Computed values

| Formula | Symmetry | Theory | Remark | Energy of formation [eV/atom] | measured |
|---|---|---|---|---|---|
| Li2SbNbO6 | P4/m, no. 83 | DFT-PBEsol | - | -2.11 | - |
| Co2ZrTiO6 | R3, no. 146 | DFT-PBE | - | -2.16 | - |
| willemite-II silicon nitride | - | DFT (LDA) | doubtful: it includes the strain energy of another functional's geometry | -1.40 | Si3N4 (P63): formation enthalpy = -828 kJ/mol (powder, 298.15 K, fluorine combustion calorimetry) |
| ReMoS3Se | P3m1 | DFT-PBE | doubtful: it includes the strain energy of another functional's geometry | -0.53 | - |
| La2ScTiO6 | Fm-3m, no. 225 | DFT-PBE | doubtful: it includes the strain energy of another functional's geometry | -3.21 | - |
| PZT 50/50 (Pb2ZrTiO6) | P4/mmm, no. 123 | DFT-PBE | - | -2.37 | - |
| CdMg3O4 | Cm | PW91 | - | -2.27 | - |
| SnGeBiSb3Te8 | Pm | DFT (r2SCAN) | - | -0.01 | - |
| Sr2Zr2Se3Te3 | Amm2 | DFT-PBE | - | -1.31 | - |
| ScGe2SbS5 | P3m1, no. 156 | DFT (LDA) | doubtful: it includes the strain energy of another functional's geometry | -0.76 | - |
| MoReTe4 | P-6m2 | DFT (LDA) | doubtful: it includes the strain energy of another functional's geometry | 0.03 | - |
| YNbO4 | I41md | MS2 | doubtful: it includes the strain energy of another functional's geometry | -3.25 | - |
| SnGe2SiO8 | Pmmm, no. 47 | r2SCAN+rVV10 | doubtful: it includes the strain energy of another functional's geometry | -2.14 | - |
| HfSnO4 | R-3m, no. 166 | DFT-PBEsol | - | -2.51 | - |
| rock-salt TaC | Fm-3m | DFT (r2SCAN) | doubtful: it includes the strain energy of another functional's geometry | -0.73 | formation enthalpy = -142 kJ/mol (298 K) |
| Cs3NbAl2Ge3 | P-62m, no. 189 | PET-OMat-S (machine-learned potential) | - | 0.16 | - |
| CoPtNi6 | Pmm2, no. 25 | DFT (r2SCAN) | doubtful: it includes the strain energy of another functional's geometry | 0.00 | - |
| Sc2YN3 | C2/m | DFT (LDA) | doubtful: it includes the strain energy of another functional's geometry | -2.26 | - |
| Y2In3Al2N7 | R3m | PET-OMAD-S+D3(BJ) (machine-learned potential) | - | -0.83 | - |
| CuAu2AgSn4 | P2/m, no. 10 | DFT-PBEsol | - | -0.14 | - |
| Ba3Cr2MoO9 | P6_3/mmc, no. 194 | PBE+U | - | -2.74 | - |
| LaSc4InN6 | C2/m, no. 12 | PET-OMAD-S (machine-learned potential) | - | -1.45 | - |
| Hg2ZnSe3 | C2, no. 5 | DFT-PBE | - | -0.31 | - |
| ordered Ga0.75Al0.25 | P4/mmm, no. 123 | DFT-PBE | - | 0.03 | - |